Q: What does r2SCAN give for a Sn-on-In substitution (SnIn) in cubic TaCo2In in No. 225 (25% Sn doping)?
A: The unit cell dimension a is 6.133 Å, the average distance from the dopant site to its 8 nearest neighbors is 2.641 Å and the relative change in volume per atom is 0.247 %.

Q: What does PBEsol give for a Ga-on-Zn substitution (GaZn) (site 1 of 3) in orthorhombic Ba2MgAg3Zn4 in No. 21 (on 1 of 12 sublattice sites)?
A: The unit cell dimension a is 6.307 Å, the b-axis lattice constant is 6.347 Å, the c-axis lattice parameter is 11.42 Å, the average distance from the dopant site to its 4 nearest neighbors is 2.655 Å and the relative change in volume per atom is 0.084 %.

Task: estimate the r2SCAN result for orthorhombic MgB4 (magnesium tetraboride) in No. 62.
Answer: unit cell dimension a 5.483 Å, b-axis lattice constant 4.380 Å, c-axis lattice parameter 7.399 Å, ρ_calc 2.525 g/cc, average nearest-neighbor distance ⟨d_NN⟩ 1.835 Å and shortest interatomic distance d_min 1.681 Å
Experimentally, it has a = 5.464, b = 4.428, c = 7.472 Å (diffraction, on the paper's own axes) and a density of 2.495 g/cm³ (pycnometry).

Q: What does r2SCAN+D3(BJ) give for an As-on-S substitution (AsS) (site 2 of 7) in monoclinic Hf2Nb2S7Te in No. 8 (on 1 of 14 sublattice sites)?
A: The unit cell dimension a is 25.07 Å, the b-axis lattice constant is 3.527 Å, the c-axis lattice parameter is 6.147 Å, the average distance from the dopant site to its 3 nearest neighbors is 2.594 Å and the relative change in volume per atom is 0.708 %.

Q: What does r2SCAN give for a Fe-on-P substitution (FeP) in orthorhombic AgCu2PS4 in No. 31 (on 1 of 4 sublattice sites)?
A: The unit cell dimension a is 7.608 Å, the b-axis lattice constant is 6.294 Å, the c-axis lattice parameter is 6.218 Å, the average distance from the dopant site to its 4 nearest neighbors is 2.197 Å and the relative change in volume per atom is 0.780 %.

Q: What does r2SCAN give for Cr substituting for Sn in α-Sn in Fd-3m (1 in 32)?
A: The unit cell dimension a is 6.549 Å, the average distance from the dopant site to its 4 nearest neighbors is 2.718 Å and the relative change in volume per atom is -0.845 %.

Task: estimate the r2SCAN result for a Sb-on-Ti substitution (SbTi) in orthorhombic ZrTi2N4 in No. 63 (on 1 of 12 sublattice sites).
Answer: unit cell dimension a 2.991 Å, b-axis lattice constant 9.826 Å, c-axis lattice parameter 9.998 Å, average distance from the dopant site to its 6 nearest neighbors 2.104 Å and relative change in volume per atom 1.137 %

Task: estimate the HSE06 result for Sr substituting for Ba in Ba2H3I in P-3m1 (25% Sr).
Answer: unit cell dimension a 4.433 Å, c-axis lattice parameter 8.008 Å, average distance from the dopant site to its 4 nearest neighbors 2.536 Å and relative change in volume per atom -3.898 %

Q: What does r2SCAN give for rhombohedral CuF3 (copper trifluoride) in No. 167?
A: The unit cell dimension a is 5.018 Å and the c-axis lattice parameter is 12.97 Å.

Q: What does PBEsol give for trigonal AcMoGeO6 in No. 149?
A: The unit cell dimension a is 5.170 Å and the c-axis lattice parameter is 5.265 Å.

Task: estimate the r2SCAN result for a Sb-on-Fe substitution (SbFe) in CuAl2-type iron hemiboride (on 1 of 16 sublattice sites).
Answer: unit cell dimension a 5.152 Å, c-axis lattice parameter 4.283 Å, average distance from the dopant site to its 15 nearest neighbors 2.609 Å and relative change in volume per atom 3.597 %

Q: What does r2SCAN give for a Mg-on-Mn substitution (Mg_Mn) in tetragonal NbVMn2 in No. 123 (6.25% Mg doping)?
A: The unit cell dimension a is 2.970 Å, the c-axis lattice parameter is 5.959 Å, the average distance from the dopant site to its 14 nearest neighbors is 2.792 Å and the relative change in volume per atom is 1.504 %.